DFT results

orthorhombic ScRh4Al3 (Pmmm, no. 47) by r²SCAN -> density of states within about 0.2 eV of the Fermi level 0.265 states/eV per atom
monoclinic Fe3Ir8 (C2/m, no. 12), +3.38% shear, axes [001] and [010] by HSE -> magnetic moment 1.0 μB/atom
orthorhombic Li8SnGeO8 (Amm2, no. 38), +4.5% shear, axes [010] and [001] by rigid-ion Morse (force field) -> energy relative to the unstrained cell 1.987 meV/atom, shear stress 1.342 GPa
MgNi6Ga (P4/mmm) by AM05 -> magnetic moment 0.3 μB/atom
ZrRhPdCo (Pmmm) by r²SCAN -> magnetic moment 0.4 μB/atom
tetragonal Li2MnCl4 (I-4, no. 82), uud spin arrangement by DD-r²SCANH -> largest spin moment on one atom 4.577 μB
fcc argon (Fm-3m, no. 225), 8 GPa by r²SCAN+D3(BJ) -> volume 23 Å³/atom
orthorhombic CClN (Pmmn, no. 59) by LDA -> lowest optical phonon at the zone centre (negative if imaginary) 83.90 cm⁻¹
Sr2CaGa2P4 (P1) by GGA-PBEsol -> volume 23 Å³/atom
monoclinic Sc3Cu2Si4 (C2/m, no. 12) by SevenNet-l3i5 (machine-learned potential) -> volume 16 Å³/atom
CrPt5 (Cmmm) by GGA-PBEsol -> volume 15 Å³/atom
monoclinic C6Br6 (P21/c, no. 14), at the lattice parameters of C6I6 by BEEF-vdW -> electron effective mass 0.68 m_e
tetragonal Ba2IrScO6 (P4/mmm, no. 123), 67% unlike-species pairs, P4/mmm ordering by TM (remark: doubtful: the run may have ended in a false, metastable or unconverged electronic or spin state) -> density of states within about 0.4 eV of the Fermi level 0.549 states/eV per atom, largest spin moment on one atom 0.002 μB
trigonal RuAg3Co2 (P3m1, no. 156), at the lattice parameters of RuNi3Co2 by rSCAN (remark: doubtful) -> density of states within about 0.2 eV of the Fermi level 0.779 states/eV per atom, spin polarisation near the Fermi level -6.30 %, largest spin moment on one atom 1.706 μB
hexagonal RbKNaP (P63mc, no. 186) by LDA -> elastic constant C13 11.56 GPa, elastic constant C33 29.01 GPa, elastic constant C44 10.80 GPa, Poisson's ratio (Hill average) 0.256, longitudinal speed of sound in a polycrystal 3.765 km/s, transverse speed of sound in a polycrystal 2.157 km/s
rhombohedral Pt3O8 (R-3, no. 148), (0001) plane strained biaxially by +2% by r²SCAN -> volume 11 Å³/atom
monoclinic La2NiPtO6 (P21/c, no. 14), ferromagnetic (001) sheets with alternating magnetization by r²SCAN -> largest spin moment on one atom 1.600 μB, energy relative to the ferromagnetic start 3.18 meV per Ni atom
lonsdaleite (carbon) by LDA -> volume 6 Å³/atom [measured: volume 5.56 Å³/atom (diffraction)]
Pb4Cd2O4BrCl3 (P1), -0.75% biaxial strain in the (010) plane by r²SCAN+rVV10+SOC -> electron effective mass 0.50 m_e
rhombohedral La2Rh3Al (R-3m, no. 166) by HSE (remark: without LO-TO splitting) -> highest zone-center phonon 324 cm-1
triclinic LuSc5Se4O4 (P-1, no. 2) by MACE-MPA-0 (machine-learned potential) -> volume 17 Å³/atom
hexagonal LaCo2Ga (P63/mmc, no. 194) by r²SCAN -> magnetic moment 0.8 μB/atom
monoclinic OsS2Br12 (C2/m, no. 12), 1.5 GPa by rVV10 -> largest spin moment on one atom 1.187 μB
orthorhombic HfZr2CoNi2Al3 (Amm2, no. 38), (001) plane strained biaxially by -1% by HSE -> volume 15 Å³/atom